AlInO3 (space group R3c), biaxially strained by +1% in the (11-20) plane, cell otherwise fixed
functional: LDA
calculated lowest direct band-gap energy E_dir: 2.304 eV

delta2-MoN, uniaxial strain ∥ [11-20]: +3%
functional: r2SCAN+rVV10
density of states within about 0.2 eV of the Fermi energy: 0.454 states/eV per atom
⟨vF⟩: 7.068 10⁵ m/s

ZnCd3S3Se (space group P3m1)
functional: r²SCAN
remark: doubtful: it includes the strain energy of another functional's geometry
formation energy: -0.80 eV atom⁻¹

fluorite CdF2 (space group Fm-3m), +2.4% biaxial strain in the (111) plane, other dimensions held
functional: PBE
remark: without LO-TO splitting
highest optical phonon frequency at Γ: 265 1/cm
expt.: unstrained CdF2 (Fm-3m): highest zone-centre phonon 315 cm⁻¹ (300 K, Raman scattering)

CrTiHf2N4 (space group P2/m)
functional: PET-OMat-S (machine-learned potential)
G_VRH: 134.3 GPa
modulus of elasticity (Hill average): 336.3 GPa
ν_VRH: 0.252
vL (polycrystal): 6.325 km s⁻¹
isotropic aggregate VS: 3.640 km s⁻¹
Debye temperature derived from elastic moduli: 549.5 K

InS (space group P-6m2), lattice fixed to that of InSe
functional: PBE+D3(BJ)
remark: without LO-TO splitting
highest optical phonon frequency at Γ: 260 1/cm
expt.: unstrained InS (Pnnm): highest zone-centre phonon 317.6 cm⁻¹ (single crystal, 300 K, Raman scattering)

W2NbTaS4Se4 (space group P-6m2), -1.6% (0001) biaxial strain
functional: optB88-vdW
remark: doubtful: it includes the strain energy of another functional's geometry
energy relative to the unstrained structure: 22.71 meV atom⁻¹

B2 GaNi (space group Pm-3m)
functional: PBE
remark: without LO-TO splitting
highest optical phonon frequency at Γ: 198 1/cm